Computed values

| Crystal | Space group | Case | lab value | Method | V/N [Å3/atom] |
|---|---|---|---|---|---|
| Ba$_2$SrTi$_3$O$_9$ | Pm | (001) biaxial strain, ε = +1.6% | - | PET-MAD-S 1.6 (machine-learned potential) | 12.8 |
| wurtzite MgTe | - | (0001) biaxial strain, ε = -3.6% | unstrained MgTe (P63mc): volume 32.42 Å³/atom (diffraction) | PBE | 32.9 |
| CuAsH$_4$ | Cmmm | at 4 GPa | - | optB86b-vdW | 8.5 |
| NaBiS$_2$ | R$\bar{3}$m | - | - | r2SCAN | 23.9 |
| Pb$_3$SnTi$_2$O$_9$ | P4/mmm | - | - | r2SCAN | 12.6 |
| HfWO5 | I4mm | - | - | PET-OMAD-S (machine-learned potential) | 19.2 |
| pyrite-type PdS$_2$ | Pa$\bar{3}$ | - | PdS2 (Pbca): volume 18.99 Å³/atom (diffraction) | r²SCAN+rVV10 | 17.1 |
| Ta$_5$C$_2$N$_3$ | R$\bar{3}$m | at 8 GPa | - | PET-OMat-S (machine-learned potential) | 10.8 |
| AlBN$_2$ | P3m1 | - | - | vdW-DF | 8.5 |
| Co$_2$ZrTi$_2$ | I4/mmm | - | - | PBEsol | 15.5 |
| Ru$_2$Cl$_3$Br$_3$ | Pm | (001) biaxial strain, ε = -0.5% | - | PBE+D3(BJ) | 24.3 |
| InGa$_2$AlO$_6$ | R3 | - | - | MACE-MPA-0+D3(BJ) (machine-learned potential) | 10.2 |
| cuprite Cu$_2$O | - | - | volume 12.97 Å³/atom (diffraction) | WC | 12.7 |
| ScGaN$_2$ | Imma | - | - | PBEsol | 10.4 |
| ScAlO$_3$ | C2/m | (001) biaxial strain, ε = +0.8% | unstrained ScAlO3 (Pnma): volume 9.30 Å³/atom (293 K, diffraction) | PBEsol | 11.3 |
| V$_2$Mn$_9$FeO$_{16}$ | C2/m | - | - | PBE+U | 12.1 |
| Bi$_2$O$_2$Se | I4/mmm | - | volume 18.49 Å³/atom (diffraction) | PBE | 19.1 |
| YLu3Ni4Sb4 | P-43m | at 12 GPa | - | r²SCAN+rVV10 | 18.4 |
| VCoB2 | I-4m2 | - | - | PBEsol | 8.2 |
| cubic SrTiO$_3$ | - | (001) biaxial strain, ε = +2% | unstrained SrTiO3 (Pm-3m): volume 11.91 Å³/atom (diffraction) | rigid-ion Morse (force field) | 12.3 |
| MnRu2O4 | I41/amd | - | - | PBE+U | 11.2 |
| BaSrZr$_2$O$_6$ | P4/mmm | - | - | PBEsol | 14.4 |
| Ba$_2$CrSi$_2$O$_8$ | P4bm | - | - | MACE-MPA-0 (machine-learned potential) | 15.0 |
| Ga$_4$Al$_4$As$_7$Sb | Pm | - | - | PET-MAD-S 1.6 (machine-learned potential) | 23.6 |
| Pb2SbI | P3m1 | - | - | PET-MAD-S 1.6 (machine-learned potential) | 41.2 |
| Cd$_3$Se$_2$Te | P6$_3$mc | - | - | Stillinger-Weber (force field) | 29.7 |
| FeGe$_2$ | Fmmm | - | - | PBE | 14.5 |
| RbCuTe | P4/nmm | -0.5% biaxial strain in the (001) plane | - | PBE | 30.1 |
| In$_2$GaP$_3$ | P3m1 | - | - | PBEsol | 23.6 |
| ZrSiO$_4$ | F$\bar{4}$3m | - | ZrSiO4 (I41/amd): volume 10.93 Å³/atom (diffraction) | MACE-MPA-0 (machine-learned potential) | 24.1 |
| WAg | Cmmm | - | - | EAM (force field) | 17.0 |
| AgAlS$_2$ | P3m1 | [1$\bar{1}$00] axis strained uniaxially by +1% | unstrained AgAlS2 (P3m1): volume 18.14 Å³/atom (diffraction) | r2SCAN | 18.4 |